First-principles data

TbTeBr in Pmmn, interstitial H by the study of a defect (r2SCAN+rVV10, against HSE06's band edges) → ΔEf of the defect at midgap under optimal growth conditions for its formation 1.59 eV
Ba15Zr4Ti12GeO48 in Cm by DFT-HSE06 → average volume per atom 13.3 A^3/atom
Mg8Cd4Zn4TeS15 in Cm by r2SCANh → net spin moment 0.00 Bohr magnetons per atom
TiRh4CdIn2 in I4/mmm by DFT-r2SCAN → bulk modulus 181 GPa
Na2SrSnSe4 in I-42m, (100) surface by DD-RSH-CAM, as a correction to r2SCAN+rVV10 → ionisation energy (DD-RSH-CAM) 7.09 eV, depth of the DD-RSH-CAM conduction band minimum below the vacuum level 3.49 eV
MoIr3 in Pm-3m by DFT-r2SCAN → largest atom-resolved magnetic moment 0.41 μ_B, μ_0M_s 0.08 T, unsigned degree of spin polarisation at EF 28 %, lowest energy among non-FM spin configurations, referenced to FM 5 meV per magnetic atom
MgZnTe2 in P-4m2 by DFT-r2SCAN → D_calc 4.60 g/cm^3, decomposition energy ΔEd (compound minus competing phases) 20 meV/atom, atomization energy per atom 2.73 eV/atom
LaBiOS2 in P4/nmm by HSE06+D3 → calculated band gap 1.17 eV; vs measured: band gap 1.0 eV (tetragonal layered, CeOBiS2 type, powder, diffuse reflectance)
AgPbBiTe3 in P3m1, (11-20) surface plane, slab: large by DFT-r2SCAN → r²SCAN adsorption energy of OOH 3.65 eV
pyrite-type platinum diantimonide by r2SCAN+rVV10 → average volume per atom 22.6 A^3/atom; vs measured: volume 22.28 Å³/atom (diffraction)
Sr24TaNb15O64 in R3m by DFT-r2SCAN → formation energy per atom -3.15 eV/atom
Ta2W3Mo4 in P-3m1 by DFT-r2SCAN → formation energy per atom -0.13 eV/atom